First-principles data

We ran B3LYP on AsSeBr (space group P21/m) and found that its calculated Eg^dir is 2.131 eV.
In the lab, ZnV2O6 (C2/m) at ambient pressure shows a highest zone-centre phonon of 914 cm⁻¹ (powder, Raman). We ran r²SCAN+D3(BJ) on ZnV2O6 (space group Amm2) (at 8 GPa) (remark: without LO-TO splitting) and found that its highest-frequency Γ mode without LO–TO splitting is 1084 cm^-1.
We ran rMS-RPBEl on Mo₅Ta (space group Cmmm, #65) ((001) plane strained biaxially by +1%) and found that its near-Fermi-level density of states (DOS, window half-width ≈ 0.2 eV) is 0.499 states/eV per atom.
We ran vdW-DF3-opt1 on Ga₂Ru₂YB (space group P4/mmm, #123) and found that its formation energy per atom is -0.60 eV per atom.
We ran DFT-PBEsol on ordered YSc₀.₅In₀.₅N₂ (space group Cmmm, #65) ((001) plane strained biaxially by +1.2%) (remark: without LO-TO splitting) and found that its highest-frequency Γ mode without LO–TO splitting is 603 cm^-1.
We ran DFT-r2SCAN on LiZnSH (space group R-3m) and found that its calculated VBM–CBM gap is 3.18 eV.
When Mo₂AgScO₈ (space group I4̄m2, #119) (under an applied pressure of 7.5 GPa) is calculated with DFT-HSE06, the calculated Eg^dir is 2.203 eV.
We ran DFT-r2SCAN on Ta8CoSi3 (space group P422) and found that its near-Fermi-level density of states (DOS, window half-width ≈ 0.4 eV) is 0.612 states/eV per atom, its ω_max(Γ) of the simulation cell is 440.2 cm^-1 and its excess enthalpy over a mechanical mixture of I4/mcm Ta₂Si and I4/mcm Ta₂Co is -31.34 meV atom⁻¹.
When BaSrScSbO6 (space group F-43m) is calculated with DFT-r2SCAN (remark: doubtful), the hole effective mass (harmonic mean over directions) is 1.193 m_e.
We ran DFT-HSE06 on 1T-silicon ditelluride (space group P3̄m1, #164) (keeping the AsTe₂ lattice) and found that its near-Fermi-level density of states (DOS, window half-width ≈ 0.2 eV) is 0.517 states/eV per atom.
We ran DFT-HSE06 on LiCdTeI (space group R3m) and found that its calculated Eg^dir is 2.264 eV.
We ran MACE-MPA-0+D3(BJ) (machine-learned potential) on InSc₂Y₃N₆ (space group C2/m, #12) (+2.4% uniaxial deformation along [010]) and found that its total energy per atom referenced to zero strain is 6.794 meV atom⁻¹ and its longitudinal stress in uniaxial tension (+) or compression (−) is 6.563 GPa.
We ran DFT-PBEsol on PtTiSi (space group P6₃mc, #186) and found that its near-Fermi-level density of states (DOS, window half-width ≈ 0.2 eV) is 0.334 states/eV per atom, its Hill-averaged shear modulus GH is 75.50 GPa, its isotropic Young's modulus in the Voigt–Reuss–Hill (VRH) scheme is 198.2 GPa, its elastic stiffness c11 is 328.5 GPa, its elastic stiffness c12 is 173.3 GPa and its elastic stiffness c13 is 115.3 GPa.
We ran DFT-PBEsol on InRb₃H₆ (space group Fm3̄m, #225) and found that its bulk modulus B0 is 20 GPa.
We ran DFT-r2SCAN on GaRu₂Cr (space group Fm3̄m, #225) (keeping the CrMn₂Ga lattice) (remark: doubtful) and found that its average nearest-neighbor distance is 2.659 angstrom and its mean bond length between the Ru site and its 8 nearest neighbours is 2.659 angstrom.
We ran DFT-PBEsol on Ag₂Sr₂SeTeF₂ (space group P4mm, #99) and found that its hole effective mass (harmonic mean over directions) is 0.443 m_e, its Hill-averaged shear modulus GH is 26.45 GPa, its isotropic Young's modulus in the Voigt–Reuss–Hill (VRH) scheme is 68.70 GPa, its elastic stiffness c11 is 105.1 GPa and its elastic stiffness c12 is 33.87 GPa.
We ran PET-OMAD-S (machine-learned potential) on In3AlN2P2 (space group Cm) and found that its atomic volume is 18.8 Å3/atom.
When ordered In₀.₅Al₀.₅Sb (space group P4̄m2, #115) ((001) plane strained biaxially by +1%) is calculated with PET-OMAD-S (machine-learned potential), the atomic volume is 32.0 Å3/atom.
We ran PET-OMat-S (machine-learned potential) on ordered Zr₀.₅Ti₀.₅W₂Mo₃ (space group C2/m, #12) and found that its formation energy per atom is -0.06 eV per atom.
When Ga₂InAl₃As₂P₄ (space group C2, #5) is calculated with DFT-PBEsol, the hole effective mass (harmonic mean over directions) is 0.244 m_e, the Hill-averaged shear modulus GH is 42.27 GPa, the isotropic Young's modulus in the Voigt–Reuss–Hill (VRH) scheme is 107.3 GPa, the ω_max(Γ) of the simulation cell is 427.3 cm^-1, the excess enthalpy over a mechanical mixture of I4̄m2 In₂GaAsP₂ and I4̄m2 Al₂GaAsP₂ is 2.194 meV atom⁻¹ and the Hill-averaged Poisson ratio is 0.269.
In the lab, unstrained GaS (hexagonal, P63/mmc) shows a band gap of 2.59 eV (indirect). When hexagonal gallium monosulfide (strained +2.25% in shear between [11̄00] and [112̄0]) is calculated with rSCAN, the calculated VBM–CBM gap is 1.95 eV.
When Mg2Si2PSbAs2 (space group C2) (+3% biaxial strain in the (001) plane) is calculated with DD-RSH-CAM, the calculated VBM–CBM gap is 1.57 eV.
When Be₃Cd₂S₂Te₃ (space group R3m, #160) is calculated with DFT-PBEsol, the formation energy per atom is -0.40 eV per atom.
When B₃As₂Sb (space group P4̄m2, #115) (keeping the B₃P₂Sb lattice) is calculated with vdW-DF3-opt1, the calculated VBM–CBM gap is 0.54 eV.